## Ag₃Cu (space group P4/nmm), (101) facet, film thickness 8.4 Å
r2SCAN results
work function: 4.27 eV

## HfSnPtS₆, sheet
WC results
electron affinity: 5.11 eV

## NbMoAl₆ (space group C2/m), (010) facet, film thickness 7.7 Å
HSE06 results
work function: 4.44 eV

## CaIrFeGe₂ (space group I-4m2)
PBEsol results
elastic constant C13: 90.62 GPa
elastic constant C33: 167.6 GPa
elastic constant C44: 58.95 GPa
largest spin moment on one atom: 0.896 μB
Poisson's ratio (Hill average): 0.294
longitudinal speed of sound in a polycrystal: 4.761 km/s

## LaAuSTe (space group Pbcm), neutral tellurium interstitial, 32 atoms per supercell, pure elements as reference
PBEsol results
formation energy: 2.29 eV

## MoPt₂ (space group C2/m)
EAM (force field) results
volume: 15.4 Å³/atom
measured: MoPt2 (Immm): volume = 14.77 Å³/atom (diffraction)

## PbSnS₂ (space group P3m1), gold on the lead site, 1 of 9 replaced
r2SCAN+rVV10 results
lattice constant a: 3.954 Å
lattice constant c: 7.808 Å
mean distance from the doped site to its 3 nearest neighbours: 2.453 Å
change in volume per atom: -1.418 %

## TaNb2Mo5 (space group I4/mmm), (100) surface, 9.0 Å film
rMS-RPBEl results
computed band gap: 0.00 eV

## TiTaZnC (space group R3m), (11-20) surface, 6.1 Å film
HSE06 results
computed band gap: 0.00 eV

## Rb₂MgZn₂Se₄ (space group C2/m), (010) facet, film thickness 8.0 Å
HISS results
computed smallest direct gap: 2.644 eV

## Pd₅Au₂Cu (space group Pbam), nickel on the palladium site (site 3 of 3), 1 of 20 replaced
r2SCAN results
lattice constant a: 5.569 Å
lattice constant b: 11.09 Å
lattice constant c: 3.904 Å
mean distance from the doped site to its 12 nearest neighbours: 2.743 Å
change in volume per atom: -0.633 %

## NiAgCu₄Al₂ (space group R3m), neutral aluminum on the silver site, 32 atoms per supercell, pure elements as reference
r2SCAN results
formation energy: -0.69 eV

## Sr8N4O (space group F-43m), (001) surface, 16.2 Å film
mBEEF results
work function: 2.76 eV

## Ca₂Al₂Se₅ (space group P-3m1), zinc on the aluminum site, 1 of 8 replaced
r2SCAN+D3(BJ) results
lattice constant a: 3.990 Å
lattice constant c: 16.69 Å
mean distance from the doped site to its 4 nearest neighbours: 2.487 Å
change in volume per atom: -0.287 %

## kappa-Co₃AlC, silicon on the aluminum site, doped with 25% silicon
optB86b-vdW results
density of states within about 0.4 eV of the Fermi level: 0.715 states/eV per atom

## CaIrB (space group C2/m)
r2SCAN+SOC results
density of states within about 0.4 eV of the Fermi level: 0.280 states/eV per atom

## NaLuSe₂ (space group R-3m), (10-10) facet, film thickness 10.4 Å
r2SCAN results
surface energy: 1.31 J/m2

## MgCu2O3 (space group Pmmn), Sb substituting for Mg, 1 in 8
optPBE-vdW results
remark: doubtful: it includes the strain energy of another functional's geometry
substitution energy: 3.66 eV

## SrCaRh₂Ge₂ (space group P4mm), cadmium on the calcium site, 1 of 4 replaced
PBEsol results
substitution energy: 1.14 eV

## Zr₂InAl (space group Pmmm), (110) facet, film thickness 7.5 Å
HSE06 results
remark: doubtful: it includes the strain energy of another functional's geometry
surface energy: 1.51 J/m2

## TiMnO₄ (space group P2/c), (001) facet, film thickness 4.9 Å
r2SCAN results
remark: not the ground state
magnetic moment: 0.50 μB/atom

## Ag₂Te₃ (space group Immm), (001) facet, film thickness 14.9 Å
r2SCAN+SOC results
density of states within about 0.2 eV of the Fermi level: 0.315 states/eV per atom

## CrSnO₂ (space group P6₃/mmc)
PBEsol+DMFT results
largest lasting moment of a d shell in the paramagnet: 2.939 μB
largest instantaneous moment of a d shell: 3.076 μB

## Zr₂TiN (space group Immm), neutral carbon interstitial, supercell of 36 atoms
TASK results
density of states within about 0.4 eV of the Fermi level: 0.548 states/eV per atom

## PbCdSn₂Se₄ (space group P-1), neutral copper interstitial, 32 atoms per supercell, pure elements as reference
r2SCAN results
formation energy: 1.46 eV

## YNi₄Cu₈ (space group C2/m), neutral hydrogen interstitial, 26 atoms per supercell, pure elements as reference
PBEsol results
formation energy: -0.01 eV

## NiCu2Al2 (space group R3m), Ga substituting for Al (next to 6 Al and 6 Cu), 1 in 14
r2SCAN-L results
remark: doubtful: it includes the strain energy of another functional's geometry
substitution energy: 0.29 eV

## SrTa₂O₆ (strontium metatantalate) (space group Pnma), silver on the strontium site, 1 of 4 replaced
HSE06 results
computed widest gap near the Fermi level: 2.628 eV
computed gap between filled and empty levels: 1.295 eV
net spin moment of the cell: 1 μB
largest spin moment on one atom: 0.483 μB
measured: undoped SrTa2O6 (orthorhombic, Pnma): band gap = 4.4 eV

## Rh₂NiIn₃ (space group P-3m1), (10-10) facet, film thickness 11.6 Å
HSE06 results
density of states within about 0.2 eV of the Fermi level: 0.380 states/eV per atom

## GaAlSeS (space group P3m1), sheet, 1 monolayer
LDA results
formation energy: -0.74 eV/atom

## MgPb₇Se₇S (space group Cm)
PET-OMAD-S (machine-learned potential) results
bulk modulus: 48 GPa

## Mn₄CuAl₅ (space group P4/mmm), (110) facet, film thickness 3.9 Å
PBEsol results
surface energy: 1.99 J/m2